Calculated properties

Calculations on Sc₂GaTe in Cmcm, No. 63 with DFT (r2SCAN) yield a reflectance dip wavelength of 450 nm and a reflectance at the dip of 32 %.
With r2SCAN+rVV10, we obtain for C₃H₁₅Cl₃MnNO₃P in P2₁, No. 4 a volume per atom of 10 Å3/atom. When C3H15Cl3MnNO3P (P21) is measured, the volume is 10.66 Å³/atom (290 K, diffraction).
With DFT (r2SCAN), we obtain for K₂BaThO₄ in P2/m, No. 10 a mean net atomic charge of K from Bader analysis of 0.81 e, a mean net atomic charge of Ba from Bader analysis of 1.49 e, a mean net atomic charge of Th from Bader analysis of 2.62 e and a mean net atomic charge of O from Bader analysis of -1.43 e.
Calculations on YbNi4Au in F-43m with DFT (r2SCAN) yield a g(EF) of 1.56 per eV per atom.
Calculations on La₂AuZn in Fm-3m, No. 225 with DFT (r2SCAN) yield a real part of the relative permittivity at 633 nm of -4.0 and an imaginary relative permittivity (2nk) at 633 nm of 18.
Calculations on Fr₂LiTaSe₄ in Fddd, No. 70 with r2SCAN+rVV10 yield a formation energy per atom of -1.3 eV/atom.
With DFT (r2SCAN), we obtain for SrCaNi₂In₄ in Amm2, No. 38 a g(EF) of 0.44 per eV per atom.
Calculations on MnPd₂Zn in I4/mmm, No. 139 with DFT (r2SCAN) yield an average interband contribution to Im(ε) in the 800–2500 nm range of 44.
Calculations on RbCmTe₄ in P4/nbm, No. 125 with r2SCAN+rVV10 shifted to the HSE06 gap yield a n⊥c (λ = 589 nm) of 4.33 and a real part of the refractive index for E ∥ c at 589 nm of 2.53.
Calculations on MnTiSe₃ in P2₁/m, No. 11 with r2SCAN+rVV10 yield a DOS effective mass m*_DOS (holes) of 2.0 m_e, a hole effective density of states (Nv) at 300 K of 7.2e+19 per cm³ and an E(VB) − E(VB−1) in the spin channel of the valence-band maximum of 0.13 eV.
With DFT (r2SCAN), we obtain for Hf₅ZrIn₆ in Immm, No. 71 a zirconium electric field gradient (Vzz) of 5.48 ×10²¹ V/m², an electric field gradient asymmetry η at the zirconium nucleus of 0.00, a magnitude of the Zr quadrupole coupling constant of 23.3 MHz and a highest-frequency Zr NQR line of 6.99 MHz.
With DFT (r2SCAN), we obtain for PuRuGaH2 in Cmcm a bare plasma frequency ωpl of 3.13 eV, an RMS Fermi velocity of 3.06 ×10⁵ m/s, a λ × ρ0 of 18.7 ×10⁻¹⁶ Ω m², a lowest free-carrier plasma energy of 0.97 eV, a largest principal value of ωp of 4.80 eV and a ρ × λ (best axis) of 8.74 ×10⁻¹⁶ Ω m².
With r2SCAN+rVV10, we obtain for InSnIBr₄ in C2/m, No. 12 an energy above the ground-state hull of 92 meV per atom, a cohesive energy of 2.71 eV/atom, a volumetric mass density of 4.03 g/cm^3 and a formation energy with SOC of -0.771 eV/atom.
Calculations on Ba₄B₈TeO₁₉ in Cc, No. 9 with r2SCAN shifted to the HSE06 gap yield a static index of refraction (electronic only) of 1.75, a clamped-ion dielectric permittivity ε(∞) of 3.05, a n(589 nm) of 1.76, a birefringence Δn at long wavelengths of 0.038, a birefringence at 589 nm of 0.039 and a reciprocal dispersive power of 65.
Calculations on Sc₂BiTe in R3m, No. 160 with r2SCAN+rVV10 yield a real part of the relative permittivity at 633 nm of 8.7 and an imaginary relative permittivity (2nk) at 633 nm of 13.
With r2SCAN+rVV10, we obtain for Na₆SrI₈ in Fm-3m, No. 225 an electron effective mass of 0.29 m_e.
Calculations on C13H12MnN8 in P-1 with r2SCAN+rVV10 yield a stiffness coefficient c44 of 7.0 GPa, a stiffness coefficient c55 of 3.3 GPa, a stiffness coefficient c66 of 5.1 GPa, a stiffness coefficient c14 of -0.4 GPa, a stiffness coefficient c15 of 1.4 GPa and a stiffness coefficient c16 of -3.0 GPa.
With DFT (r2SCAN), we obtain for MgCdS₂ in P-4m2, No. 115 a magnesium electric field gradient (Vzz) of 0.29 ×10²¹ V/m², an electric field gradient asymmetry η at the magnesium nucleus of 0.10, a magnitude of the Mg quadrupole coupling constant of 1.40 MHz, a highest-frequency Mg NQR line of 0.420 MHz, a cadmium electric field gradient (Vzz) of -1.48 ×10²¹ V/m² and an electric field gradient asymmetry η at the cadmium nucleus of 0.14.
Calculations on CsNaCdCl4 in P21/m with r2SCAN+rVV10 yield a valence-band separation Ev1 − Ev2 of 0.00 eV.
Calculations on YScPdAg in P4mm, No. 99 with DFT (r2SCAN) yield a bare plasma frequency ωpl of 5.60 eV, an RMS Fermi velocity of 5.64 ×10⁵ m/s, a λ × ρ0 of 9.27 ×10⁻¹⁶ Ω m², a lowest free-carrier plasma energy of 5.32 eV, a largest principal value of ωp of 5.73 eV and a ρ × λ (best axis) of 8.96 ×10⁻¹⁶ Ω m².
With r2SCAN shifted to the HSE06 gap, we obtain for Gd₃NiAlS₇ in P6₃, No. 173 a direct optical absorption onset E_onset at 1 μm⁻¹ of 3.01 eV, a calculated excess of the optical onset over the energy gap of 0.11 eV, a direct optical absorption onset E_onset at 10 μm⁻¹ of 3.09 eV, an absorption coefficient at 589 nm from direct transitions of 0.00 per μm and an ideal PCE at 0.5 μm absorber thickness (direct transitions only) of 4.3 %.
With DFT (r2SCAN), we obtain for CaRhCuSi2 in I-4m2 an average Bader volume per Ca atom of 12.8 Å^3, an average Bader volume per Rh atom of 20.8 Å^3, an average Bader volume per Cu atom of 14.3 Å^3 and an average Bader volume per Si atom of 17.0 Å^3.
Calculations on Li₄BiSc₃S₈ in R-3m, No. 166 with r2SCAN shifted to the HSE06 gap yield a calculated excess of the optical onset over the energy gap of 0.68 eV, a direct optical absorption onset E_onset at 10 μm⁻¹ of 3.38 eV, an absorption coefficient at 589 nm from direct transitions of 0.00 per μm and an ideal PCE at 0.5 μm absorber thickness (direct transitions only) of 3.4 %.
Calculations on Ti₂Ni₂GaSb in I-42d, No. 122 with DFT (r2SCAN) yield a formation energy per atom of -0.7 eV/atom.
With DFT (r2SCAN), we obtain for La2Mg3SiP6 in Pnma a P–P nearest-neighbor distance of 2.22 Å, a nearest-neighbour Si–P distance of 2.26 Å, a nearest-neighbour Mg–P distance of 2.53 Å and a nearest-neighbour La–P distance of 2.94 Å.
Calculations on BaAuGa2Ge in I-4m2 with DFT (r2SCAN) yield a CIELAB lightness L* of 81, a CIELAB a* of -2, a CIE b* of 2 and a chroma in the CIE L*a*b* colour space of 3.
Calculations on Y₂ScRu in Imm2, No. 44 with DFT (r2SCAN) yield a R at λ = 450 nm of 48 %, a R at λ = 550 nm of 49 %, a R at λ = 633 nm of 48 % and a R at λ = 650 nm of 49 %.
With DFT (r2SCAN), we obtain for Rb₃Sr₂NpO₆ in C2/m, No. 12 a formation energy per atom of -2.6 eV/atom.
Calculations on FeCoGa₂ in P4/mmm, No. 123 with DFT (r2SCAN) yield a bare plasma frequency ωpl of 2.83 eV, an RMS Fermi velocity of 4.05 ×10⁵ m/s, a λ × ρ0 of 25.9 ×10⁻¹⁶ Ω m², a lowest free-carrier plasma energy of 2.71 eV, a largest principal value of ωp of 3.05 eV and a ρ × λ (best axis) of 25.1 ×10⁻¹⁶ Ω m².
With DFT (r2SCAN), we obtain for La2AgZn3Sn4 in P-4m2 a bandwidth of hyperbolic dispersion of 0.00 eV and an average interband contribution to Im(ε) in the 800–2500 nm range of 38.
With DFT (r2SCAN), we obtain for Pt₄SnSb₃ in Pmm2, No. 25 an average Bader volume per Pt atom of 21.3 Å^3, an average Bader volume per Sn atom of 18.5 Å^3 and an average Bader volume per Sb atom of 20.6 Å^3.
Calculations on Ba₃CaPt₂ in C2/m, No. 12 with r2SCAN+rVV10 yield a K0 of 16 GPa.